According to HSE06, Hg2GeTe4 (Fmm2) has a calculated bandgap of 1.2 eV. Experimentally, Hg2GeTe4 (I-4) has a band gap of 0.4 eV (polycrystal, Goldsmid-Sharp estimate from the measured Seebeck maximum).
According to r²SCAN, the (100) facet of HfMoN2 (Pnma) (8.1 Å film) has a calculated bandgap of 0.0 eV.